## CoPd4 in #87, spins ferromagnetic
TM results
density of states within about 0.4 eV of the Fermi level: 1.108 states/eV per atom
spin polarisation near the Fermi level: -34.54 %
largest spin moment on one atom: 2.164 μB

## AgAuIn8 in #21
DFT (r2SCAN) results
remark: doubtful
density of states within about 0.2 eV of the Fermi level: 0.377 states/eV per atom

## HfPd2In in P4/mmm, +1.5% uniaxial strain along [100]
PET-OMat-S (machine-learned potential) results
remark: without LO-TO splitting
highest zone-center phonon frequency: 150 cm-1

## hexagonal W2N3, at 4.5 GPa
r2SCAN+D3(BJ) results
density of states within about 0.2 eV of the Fermi level: 0.346 states/eV per atom

## Al2O in #141
hybrid DFT (HSE06) results
remark: doubtful: it includes the strain energy of another functional's geometry
formation energy: -1.1 eV/atom

## Al5P2AsSb2 in Imm2
r2SCAN+D3(BJ) results
formation energy: -0.4 eV/atom

## Ti2Pd3NiGe3 in #38, -2.25% biaxial strain in the (001) plane
SCAN results
density of states within about 0.2 eV of the Fermi level: 0.849 states/eV per atom

## CuCN2 in #194
TASK results
density of states within about 0.2 eV of the Fermi level: 0.704 states/eV per atom

## Ba2CuPd3Zn4 in #21, +1% uniaxial strain along [100]
DFT (r2SCAN) results
lattice constant a: 6.667 Å
lattice constant b: 10.10 Å
lattice constant c: 6.216 Å
density: 7.295 g/cm³
mean distance to the nearest neighbour: 2.707 Å
shortest distance from Pd to its first shell of neighbours: 2.545 Å

## RhAl2 in I4/mmm
RPA@r2SCAN results
formation energy: -0.8 eV/atom

## LiTlO in P63mc
MACE-MPA-0+D3(BJ) (machine-learned potential) results
volume: 16 Å³/atom

## MoVSeTe3 in P3m1
hybrid DFT (HSE06) results
net magnetic moment: 0.2 μB/atom

## Sn6H12N3OP in R3m
HISS+SOC results
computed smallest direct gap: 3.764 eV

## CuO in #64, started as Cmc21
DFT (LDA) results
remark: doubtful: it includes the strain energy of another functional's geometry
energy relative to the Cmce structure: 6.01 meV/atom

## NpPt2Ge2 in #139
MACE-MPA-0 (machine-learned potential) results
remark: not the ground state
formation energy: -0.5 eV/atom

## HgCdTe2 in P-4m2
MACE-MPA-0 (machine-learned potential) results
volume: 37 Å³/atom

## BaCdAsF in #129, +0.75% uniaxial strain along [001]
DD-RSH-CAM results
computed band gap: 1.9 eV

## ramsdellite-type TiO2, -1.2% uniaxial strain along [001]
hybrid DFT (HSE06) results
computed smallest direct gap: 4.270 eV
energy relative to the unstrained cell: 0.400 meV/atom
uniaxial stress, positive in tension: -0.932 GPa
experiment: unstrained TiO2 (anatase, I41/amd): smallest direct gap 3.5 eV

## SmAsO4 in I41/a
r2SCANh results
volume: 12 Å³/atom

## FeCoNi2B4 in #6, +1.5% uniaxial strain along [100]
DFT (r2SCAN) results
longest distance from Co to its first shell of neighbours: 2.149 Å
mean transverse strain: -0.488 %

## Sr2HfTiO6 in P4mm
DFT-PBEsol results
volume: 13 Å³/atom

## 4H-Ge in #194, +1.5% shear strain between [11-20] and [1-100]
DFT (r2SCAN) results
onset of strong absorption (10 per μm): 1.791 eV
extinction coefficient at 589 nm: 1.182
refractive index at 193 nm: 1.023
extinction coefficient at 193 nm: 2.733
experiment: unstrained Ge (diamond, Fd-3m): refractive index 4 (300 K)

## Cr2Pd3Pt5 in Pm, no spin
vdW-DF2 results
density of states within about 0.2 eV of the Fermi level: 1.185 states/eV per atom

## CrPt4Ni3 in #139, -1.2% uniaxial strain along [001]
DFT (r2SCAN) results
remark: doubtful
orbital moment of the most magnetic element: 0.013 μB
energy relative to the unstrained cell: 1.212 meV/atom
uniaxial stress, positive in tension: -2.350 GPa

## CsVCl3 in #194, +1.5% biaxial strain in the (0001) plane
r2SCAN+rVV10 results
remark: doubtful: the run may have ended in a false, metastable or unconverged electronic or spin state
largest spin moment on one atom: 1.994 μB
experiment: unstrained CsVCl3 (P63/mmc): ordered moment 1.97 μB (for V, neutron diffraction)

## Mg2BeCd3Te6 in #156
DFT (r2SCAN) results
computed smallest direct gap: 1.628 eV

## Ba2C3 in #58
hybrid DFT (HSE06) results
mean electron effective mass: 0.83 m_e

## RbKZrCl6 in I-4
PET-OMAD-S+D3(BJ) (machine-learned potential) results
bulk modulus: 18 GPa

## Pd2Si in #189
HISS results
volume: 14 Å³/atom
experiment: volume 13.94 Å³/atom (diffraction)

## SnZnS2 in #186
evGW0@r2SCAN results
computed smallest direct gap: 2.204 eV

## rock-salt CeN
DFT-PBEsol results
density of states within about 0.2 eV of the Fermi level: 1.216 states/eV per atom
mean Fermi velocity: 2.365 10⁵ m/s

## PbGeSi4N8 in #6
MACE-MPA-0 (machine-learned potential) results
formation energy: -0.5 eV/atom